Simulation summary

Cu<sub>3</sub>NbSe<sub>2</sub>S<sub>2</sub> (Cmm2) ((001) biaxial strain, ε<sub>∥</sub> = +1%, ε<sub>⊥</sub> = 0) was studied in DFT-r2SCAN, where its average electron effective mass equals 1.10 m_e.
Within DFT-PBEsol, a 2D sheet of GaTe (+1.2% in-plane biaxial strain) is found to have a frequency of the lowest Γ-point optical mode (negative values denote imaginary frequencies) of 41.26 cm-1.
Within HSE06@PBE, In3AlN4 (P3m1) is found to have a theoretical min. direct gap of 1.205 eV.
Within DFT-PBEsol, MgCu<sub>3</sub>O<sub>4</sub> (P-43m) (at 8 gigapascals) is found to have a magnetic moment of 0.00 μB per atom.
GeSi<sub>2</sub> (P3m1) (-1% [0001] uniaxial strain) was studied in GFN1-xTB (tight binding), where its frequency of the lowest Γ-point optical mode (negative values denote imaginary frequencies) equals 61.82 cm-1.
Within DFT-PBE, ScGa<sub>2</sub>AlO<sub>6</sub> (R3) (at the lattice parameters of ScIn<sub>2</sub>AlO<sub>6</sub>) is found to have a theoretical min. direct gap of 2.768 eV.
Within DFT-PBEsol, Ga<sub>3</sub>AlO<sub>6</sub> (Cm) (+3.6% [100] uniaxial strain) (remark: doubtful) is found to have a direction-averaged hole mass m<sub>h</sub> (harmonic mean) of 3.422 m_e.
Within DFT-HSE06, ZrSiC<sub>2</sub> (R3m) is found to have a theoretical min. direct gap of 1.731 eV.
Mn6Cd2CN (P4/mmm) was studied in DFT-PBE, where its density equals 7.412 g/cm3, its average nearest-neighbor distance equals 2.174 Å, its lattice parameter along the a axis equals 4.018 Å, its lattice constant c equals 8.055 Å and its ⟨d<sub>NN</sub>⟩ (Cd site, 12-fold coordination) equals 2.843 Å.
GaAl5P3As3 (P3m1) (-2% biaxial strain in the (0001) plane) was studied in PET-OMat-S (machine-learned potential), where its strain energy equals 9.480 meV atom⁻¹ and its average in-plane stress (tensile positive) equals -3.527 GPa.
Within PBE0, InVO<sub>4</sub> (P-42<sub>1</sub>m) is found to have a theoretical bandgap of 2.95 eV.
Within PET-OMat-S (machine-learned potential), ZnHgS2 (P3m1) is found to have a volume per atom of 23.4 Å³ per atom.
Within PW91, Sn<sub>7</sub>C (Amm2) is found to have a density of states within about 0.2 eV of the Fermi energy of 0.311 states/eV per atom.
LiInO2 (I41/amd) was studied in HSE06@PBE, where its theoretical bandgap equals 3.30 eV. In the lab, it shows an optical gap of 4.0 eV (from a Tauc plot, at an unstated temperature, by diffuse reflectance, on a powder).
AuCo<sub>4</sub>In<sub>3</sub> (P-6m2) was studied in DFT-PBE, where its density of states within about 0.2 eV of the Fermi energy equals 1.093 states/eV per atom, its spin polarisation in the vicinity of the Fermi level equals -65.43 % and its largest atomic spin magnetic moment equals 1.862 Bohr magnetons.
Within PET-MAD-S 1.6 (machine-learned potential), Ga<sub>2</sub>AlN<sub>3</sub> (Cm) (+1.5% [100] uniaxial strain) is found to have a strain energy of 2.425 meV atom⁻¹ and a uniaxial stress (+ tensile, − compressive) of 4.479 GPa.
Within DFT (LDA), RuCuBC (Amm2) is found to have a density of states within about 0.2 eV of the Fermi energy of 0.439 states/eV per atom and a Fermi velocity averaged over the Fermi surface of 3.561 10⁵ m/s.
W2Mo (Fmmm) was studied in DFT-PBEsol, where its theoretical bandgap equals 0.00 eV.
Within DFT-PBEsol, Li2AgSn (F-43m) is found to have a density of states within about 0.2 eV of the Fermi energy of 0.260 states/eV per atom and a Fermi velocity averaged over the Fermi surface of 10.21 10⁵ m/s.
In<sub>2</sub>GaS<sub>3</sub> (Immm) was studied in DFT-PBE, where its volume per atom equals 21.9 Å³ per atom.
Ta6WSi7 (C2/m) was studied in MACE-MPA-0 (machine-learned potential), where its volume per atom equals 15.7 Å³ per atom.
A 2D sheet of ZrSnS<sub>4</sub> (+2% in-plane uniaxial strain perpendicular to the shortest lattice vector, other dimensions fixed) was studied in DFT (LDA), where its E<sub>vac</sub> − E<sub>CBM</sub> equals 6.53 eV.
Within PET-OMat-S (machine-learned potential), ZrTi<sub>3</sub>O<sub>8</sub> (C222) (-1.5% [001] uniaxial strain) is found to have a volume per atom of 12.4 Å³ per atom.
Within DFT-PBE, AlPb<sub>2</sub>NbO<sub>6</sub> (I4mm) (ordered Amm2 structure with 100% unlike-atom pairs) is found to have a polycrystalline transverse sound velocity of 3.205 km s⁻¹ and an elastic Debye temperature θ<sub>D</sub> of 459.6 K.
Within DFT-PBE, VCoSi (Pnma) (under biaxial strain of -2% in the (100) plane) is found to have a volume per atom of 11.8 Å³ per atom. In the lab, unstrained VCoSi (Pnma) shows a volume of 12.23 Å³/atom (293 K, diffraction).
Within revPBE, AgI (Fm-3m) is found to have a theoretical min. direct gap of 2.304 eV. Experiment gives AgI (P63mc) a band gap of 2.8 eV.
Within MS2, 3R-WS<sub>2</sub> (R3m) (under biaxial strain of -1.2% in the (0001) plane) is found to have a direction-averaged hole mass m<sub>h</sub> (harmonic mean) of 0.678 m_e. Experimentally, WS2 (single layer, P63/mmc) has a hole mass of 0.4 m_e (monolayer, film, 110 K, ARPES).
A 2D sheet of NbWTe4 (+2% in-plane biaxial strain) was studied in PET-OMat-S (machine-learned potential), where its strain energy equals 6.585 meV atom⁻¹ and its average in-plane stress σ<sub>2D</sub> (+ tensile, − compressive) equals 1.362 N/m.
Within GFN1-xTB (tight binding), SbB<sub>3</sub>N<sub>4</sub> (Pmm2) (remark: without LO-TO splitting) is found to have a highest optical phonon frequency at Γ of 1606 cm-1.
Within rev-vdW-DF2, Sn<sub>3</sub>GeO<sub>4</sub> (Cm) is found to have an E<sub>form</sub> of -1.39 eV per atom.
Within DFT-r2SCAN, GeSi<sub>2</sub>O<sub>6</sub> (C222) (under biaxial strain of +2.4% in the (100) plane) is found to have a lattice parameter along the a axis of 4.998 Å, a cell parameter along the b axis of 9.232 Å, a lattice constant c of 5.785 Å, a density of 2.797 g/cm3, an average nearest-neighbor distance of 1.629 Å and a shortest center-to-vertex distance in the O coordination polyhedron of 1.611 Å.
A 2D sheet of NiPS<sub>3</sub> was studied in DFT-PBE (remark: not the ground state), where its largest atomic spin magnetic moment equals 1.256 Bohr magnetons.